compound & space group & case & theory & remark & theoretical lowest direct bandgap [eV] & experiment \\
\hline
NaSc2AgO4 & C2/m & (010) surface, 4.8 Å film & DFT-LDA & - & 1.514 & - \\
CaCdGeP$_2$(11$\bar{2}$0) slab & No. 186 & d$_{slab}$ = 7.9 Å & DFT (PBE) & doubtful: the gap is so narrow that the bands may be crossed or inverted & 0.160 & - \\
rock-salt BaSe & No. 225 & - & HSE06@PBE & - & 3.039 & smallest direct gap 3.66 eV (NaCl structure, 2 K, at X) \\
Ga$_2$Al$_2$P$_3$As & No. 8 & - & r²SCAN+rVV10 & - & 1.942 & - \\
baddeleyite-type TiO$_2$ & - & - & r2SCAN meta-GGA & - & 2.777 & TiO2 (anatase, I41/amd): smallest direct gap 3.98 eV (experiment quoted from earlier work) \\
CdH$_2$(1 1 1) slab & No. 225 & d$_{slab}$ = 8.8 Å & r²SCAN+D3(BJ)-ATM & doubtful: the gap is so narrow that the bands may be crossed or inverted & 1.393 & - \\
B1 RbCl & - & - & PBE0@PBE & - & 7.102 & band gap 8.3 eV \\
chalcopyrite AgInS$_2$ & - & - & DFT (PBE) & - & 0.391 & band gap 1.87 eV (chalcopyrite, 300 K) \\
corundum-type Ga$_2$O$_3$(0001) slab & - & d$_{slab}$ = 6.7 Å & DFT (PBEsol) & - & 3.174 & bulk Ga2O3 (corundum, R-3c): smallest direct gap 5.32 eV \\
BiSbSe3 & C2/m & sheet, 2 layers & DFT-LDA & - & 0.423 & - \\
ordered Si$_{0.5}$Ge$_{0.5}$(1 0 0) slab & No. 51 & 9.9-Å-thick slab passivated with hydrogen & HSE06@PBE & - & 1.735 & - \\
TiSn$_2$S$_6$ & No. 12 & 2D sheet, thickness 1 layer & DFT-LDA & - & 0.846 & - \\
3C-SiC(1 1 0) slab & - & 9.3-Å-thick slab passivated with hydrogen & HSE06@PBE & - & 2.974 & bulk SiC (3C, F-43m): smallest direct gap 6.0 eV (298 K) \\
ordered NaCl$_{0.6}$Br$_{0.4}$(1 0 0) slab & No. 12 & d$_{slab}$ = 9.1 Å & r2SCAN meta-GGA & - & 5.205 & - \\
In$_2$GaPAs$_2$(0 1 0) slab & No. 8 & d$_{slab}$ = 6.2 Å & RPBE & - & 0.937 & - \\
Hf3Zr2S9Se & Cm & sheet, 2 layers & r²SCAN+D3(BJ) & - & 1.325 & - \\
InB$_2$N$_3$ & No. 167 & 2D sheet, thickness of 3 layers & PBE+D2 & - & 2.117 & - \\
CdZnSb$_3$I & No. 9 & - & DFT (PBE) & - & 1.085 & - \\
Si$_3$H & No. 164 & 2D sheet, thickness of 2 layers & DFT-LDA & - & 1.315 & - \\
karrooite (MgTi$_2$O$_5$) & No. 63 & - & DFT-LDA & - & 2.815 & band gap 3.4 eV (pseudobrookite) \\
ordered ZrSe$_{1.5}$S$_{1.5}$ & No. 6 & - & PBE+D3(BJ) & - & 0.500 & - \\
ordered Si$_{0.5}$Sn$_{0.5}$(1 0 0) slab & No. 25 & 6.4-Å-thick slab passivated with hydrogen & DFT-LDA & - & 1.281 & - \\
rock-salt CsCl(1 1 0) slab & No. 225 & d$_{slab}$ = 12.2 Å & HSE06 hybrid DFT & - & 5.376 & bulk CsCl (CsCl type, Pm-3m): band gap 8.3 eV (mostly low-temperature values) \\
Cs$_3$BrI$_2$(1 1 0) slab & No. 123 & d$_{slab}$ = 9.4 Å & HSE06@PBE & - & 4.488 & - \\
Y$_2$O$_3$(0001) slab & No. 167 & d$_{slab}$ = 10.1 Å & DFT (PBE) & - & 2.414 & bulk Y2O3 (Ia-3): band gap 5.6 eV (approximate) \\
WCrO$_6$ & No. 85 & 2D sheet, thickness of 2 layers & rev-vdW-DF2 & doubtful: the gap is so narrow that the bands may be crossed or inverted & 0.095 & - \\
ordered Ga$_{0.5}$Al$_{0.5}$Sb(11$\bar{2}$0) slab & No. 160 & d$_{slab}$ = 4.4 Å & HSE06@PBE & - & 1.921 & - \\
Pb2SSe & R-3m & (11-20) surface, 4.3 Å film & rev-vdW-DF2 & - & 1.743 & bulk PbS0.5Se0.5 (alloy, Fm-3m): band gap 0.33 eV (300 K) \\
orthorhombic TlI & - & 2D sheet, thickness of 4 layers & DFT-LDA & - & 1.994 & bulk TlI (Cmcm): band gap 2.79 eV \\
ZnO & - & (10-10) film, about 11 Å thick, with Cd for the outermost Zn & DFT (PBE) & - & 0.370 & - \\
CsRbCl2 & P4/mmm & (110) surface, 10.1 Å film & HSE06@PBE & - & 5.817 & - \\
HInO$_2$ & No. 31 & - & revPBE+D3(BJ) & - & 2.362 & optical gap 3.7 eV (at an unstated temperature, by diffuse reflectance, on a powder) \\